B1WC predicts that CrBr₂ (Cmc2₁) (remark: not the ground state) has a largest on-site spin moment of 3.731 Bohr magnetons.

GGA-PBEsol gives Cd2CoC10N4O8H14Cl4 (P-1) a largest on-site spin moment of 0.928 Bohr magnetons.

r2SCAN0 predicts that RuLaBa₂O₆ (R3̄) has a largest on-site spin moment of 2.270 Bohr magnetons. Experiment gives RuLaBa2O6 (P-1) an ordered moment of 1.96 μB (powder, for Ru, neutron diffraction).

HSE gives BaFeO2H (P4/mmm) (spins up-up-down) a largest on-site spin moment of 4.108 Bohr magnetons.

DFT-LDA predicts that Heusler Co₂MnSi (Fm3̄m) (-2% isotropic strain within the (111) plane) has a largest on-site spin moment of 2.811 Bohr magnetons, a strain energy Es of 14.80 meV atom⁻¹ and a mean biaxial stress (tension positive) of -11.54 GPa. When unstrained Co2MnSi (Heusler, Fm-3m) is measured, the ordered moment is 3.57 μB (for Mn).

r2SCAN+rVV10 gives VWTa₂O₈ (P3m1) a largest on-site spin moment of 1.044 Bohr magnetons.

HSE predicts that Dy₂S₂Te (I4/mmm) has a largest on-site spin moment of 4.930 Bohr magnetons.

GGA-PBEsol predicts that NiSeO₃ (Pnma) (-1.5% isotropic strain within the (001) plane) (remark: not the ground state) has a largest on-site spin moment of 1.576 Bohr magnetons, a strain energy Es of 2.722 meV atom⁻¹ and a mean biaxial stress (tension positive) of -2.805 GPa. As measured, unstrained NiSeO3 (Pnma) has an ordered moment of 2.11 μB (for Ni, 2.3 K, neutron powder diffraction).

TM predicts that Rh₂CrSe₄ (C2/m) (ferromagnetic alignment) has a largest on-site spin moment of 2.861 Bohr magnetons.

PBEsol+U predicts that Sr₃Fe₃Si₂NbO₁₄ (P321) (ferromagnetic alignment) (remark: doubtful: differences from other cells or methods may come from unequal k-meshes, smearings or other settings) has a largest on-site spin moment of 3.739 Bohr magnetons. When Sr3Fe3Si2NbO14 (P321) is measured, the ordered moment is 3.87 μB (for Fe, 1.8 K, neutron powder diffraction).

PBEsol+SOC gives InVSbF₆ (P3) (↑↑↓ spin order) a largest on-site spin moment of 2.577 Bohr magnetons, a magnitude of the largest atomic orbital magnetic moment of 0.056 Bohr magnetons and an energy with respect to the calculation started from parallel spins of -0.034 meV per V atom.

HISS predicts that Cr₂BaO₅ (Pmmn) (+3% [001] uniaxial strain) (remark: doubtful: the result may have an error that comes from the set-up or the analysis) has a largest on-site spin moment of 1.660 Bohr magnetons.